Simulation summary

Calculations on a neutral missing boron atom (VB) in MgB₂GeO₆ (R-3) (40-atom cell, from the pure elements) with DFT-PBEsol yield a defect formation energy of 10.60 eV.
With DFT-HSE06, we obtain for a neutral missing fluorine atom (VF) in LiCaGaF₆ (P312) (27-atom cell) an average outward movement of the atoms coordinating the defect site of 0.064 Å and a maximum atomic displacement in the host lattice of 0.253 Å.
With DFT-r2SCAN, we obtain for Ca₂RhPt₃Sn₄ (P-4m2) an a of 4.430 Å and a unit-cell edge length c of 11.13 Å.
With HSE12s, we obtain for Sr₄Ta₂PN₅ (C2/c) (far pair) a theoretical largest gap near E_F of 2.837 eV and a theoretical gap between the highest occupied and lowest unoccupied levels of 2.837 eV.
With DFT-r2SCAN, we obtain for MgHg2Zn2Se5 (I-4m2) an orientationally averaged effective hole mass (harmonic average) of 0.217 m0.
Calculations on a neutral missing mercury atom (VHg) in Cu₂HgO₄ (I4₁/amd) (28-atom cell, from the pure elements) with r2SCAN+D4 yield a defect formation energy of 3.51 eV.
With DFT-r2SCAN, we obtain for tin-site niobium (NbSn) in ZrSnS₃Se (Imm2) (1 in 4) a substitution energy of -2.28 eV.
With DFT-PBEsol, we obtain for Nb substituting for V (site 2 of 3) in Ba5V5O14 (P-3m1) (1 in 5) a substitution energy of 0.32 eV.
With DFT-r2SCAN, we obtain for Zr₄GaSi (101) (P4/mcc) (4.1 Å film) an electronic DOS in a window of about ±0.2 eV centered on the Fermi energy of 1.329 states/eV per atom.
With PET-OMat-S (machine-learned potential), we obtain for La₂Sb (P4/nmm) an atomic volume of 33.1 Å³/atom. Measurements on La2Sb (I4/mmm) find a volume of 32.32 Å³/atom (diffraction).
Calculations on a neutral missing gallium atom (VGa) (site 4 of 7) in ordered Ga₀.₈₇₅Al₀.₁₂₅As₀.₈₇₅Sb₀.₁₂₅ (R3m) (48-atom cell) with DFT (LDA) (remark: doubtful) yield a total spin magnetic moment of the cell of 0.180 μ_B and a largest local magnetic moment (spin contribution) of 0.037 μ_B.
Calculations on the (11-20) surface of Sc3GeS2 (P-3m1) (5.6 Å film) with DFT-r2SCAN yield a work function φ of 3.73 eV.
With DFT-HSE06, we obtain for tellurium-site germanium (GeTe) in NiAs-type magnesium telluride (1 in 24) an a of 4.174 Å, a unit-cell edge length c of 6.887 Å, a mean dopant–neighbour distance over the 6 closest atoms of 2.901 Å and a relative change in mean atomic volume of -0.428 %.
With DFT (LDA), we obtain for platinum-site nickel (NiPt) (next to 6 Te) in Pt₂Te₃ (R-3m) (1 in 16) (remark: doubtful: it includes the strain energy of another functional's geometry) a substitution energy of 0.64 eV.
Calculations on a neutral missing palladium atom (VPd) (site 1 of 3) in LaPd₆Cu₆ (C2/m) (26-atom cell, from the pure elements) with DFT-PBEsol yield a defect formation energy of 1.51 eV.
Calculations on TiAlMo₁₂ (P2/m) with EAM (force field) yield an atomic volume of 15.9 Å³/atom.
Calculations on HfTiMoNi (P4mm) with DFT-r2SCAN yield an electronic DOS in a window of about ±0.4 eV centered on the Fermi energy of 0.825 states/eV per atom.
With DFT-HSE06, we obtain for oxygen-site selenium (SeO) (next to 4 La) in La₆NbO₁₂ (R-3) (8.33% Se) an electronic DOS in a window of about ±0.4 eV centered on the Fermi energy of 0.135 states/eV per atom.
With DFT-HSE06, we obtain for MgCd₃Hg₂Te₆ (C2) a theoretical largest gap near E_F of 1.265 eV and a theoretical gap between the highest occupied and lowest unoccupied levels of 1.265 eV.
Calculations on NbSeI (F-43m) with DFT-HSE06 (remark: doubtful: the cell's symmetry or starting geometry may have kept it from a lower structure) yield a theoretical band gap of 0.00 eV.
With WC, we obtain for a slab model of the (0001) surface of iridium (Ir) (about 13 Å thick, with Pt for the outermost Ir) a work function φ of 5.64 eV.
Calculations on BaWN₃ (001) (C2/m) (12.4 Å film) with DFT-HSE06 yield a theoretical E_g (direct) of 2.274 eV.
Calculations on a slab model of the (11-20) surface of Cs₂KI₃ (about 10 Å thick ({110} on the underlying cubic axes)) with DFT-HSE06 yield a theoretical band gap of 4.51 eV.
With DFT-r2SCAN, we obtain for Hf₅ZnSb₃ (P6₃/mcm) an a of 8.564 Å and a unit-cell edge length c of 5.741 Å. In the lab, it shows a = 8.514, c = 5.747 Å (Hf5Sn3Cu type).
Calculations on zirconium-site titanium (TiZr) (site 3 of 3) in Zr₅C₃N₂ (C2/m) (1 in 15) with mBEEF (remark: doubtful: it includes the strain energy of another functional's geometry) yield a substitution energy of 0.59 eV.
With DFT-HSE06, we obtain for ordered Mg₁.₇₅Cd₀.₂₅GeO₄ (C222₁) (middle pair) a shortest Cd–Cd distance of 5.089 Å.
Calculations on silver-site copper (CuAg) in AgAsO₃ (R-3) (1 in 8) with DFT-PBEsol yield a substitution energy of -0.03 eV.
With DFT (LDA), we obtain for calcium-site yttrium (YCa) in CaCo₄P₂ (P4₂/mnm) (1 in 4) (remark: doubtful: it includes the strain energy of another functional's geometry) a substitution energy of -1.01 eV.
Calculations on the (100) surface of CoNi4Si10 (I4/m) (8.5 Å film) with SevenNet-l3i5 (machine-learned potential) yield a surface energy of 1.24 J/m².
Calculations on Bi substituting for Ni in H2NiC2N4 (Pnnm) (1 in 4) with optB88-vdW yield a theoretical gap between the highest occupied and lowest unoccupied levels of 0.000 eV.
Calculations on a two-dimensional structure of InTaOBr₄ (C2) (1 layer) with r2SCAN+rVV10 (remark: doubtful: it includes the strain energy of another functional's geometry) yield a formation energy of -1.52 eV per atom.
With DFT-r2SCAN, we obtain for the (100) surface of CoPtNi2 (I-4m2) (9.0 Å film) a spin polarization near the Fermi level of -72.58 % and a largest local magnetic moment (spin contribution) of 2.219 μ_B.